DFT results

Compound & Space group & Case & Method & Mean atomic volume [Å³ per atom] & observed \\
\hline
tetragonal Ca$_2$VO$_4$ & I4/mmm & - & TM & 12.0 & - \\
bcc Cu & - & - & PET-OMAD-S (machine-learned potential) & 11.4 & Cu (Fm-3m): volume 11.49 Å³/atom (180 K, diffraction) \\
cubic Cs$_2$NaGaCl$_6$ & Fm$\bar{3}$m & - & DFT (r2SCAN) & 27.5 & - \\
L12 TaIr$_3$ & Pm$\bar{3}$m & under an applied pressure of 8 GPa & rMS-RPBEl & 14.3 & TaIr3 (Pm-3m) at ambient pressure: volume 14.70 Å³/atom (diffraction) \\
orthorhombic V$_5$Si & Cmmm & under an applied pressure of 3 GPa & DFT (r2SCAN) & 12.8 & - \\
orthorhombic W$_2$Ru$_2$CN & Imm2 & - & DFT (r2SCAN) & 12.0 & - \\
tetragonal MnAlSn & I4mm & - & hybrid DFT (HSE06) & 15.0 & - \\
orthorhombic LaFe$_2$C$_2$ & Fmmm & - & DFT (PBEsol) & 12.0 & - \\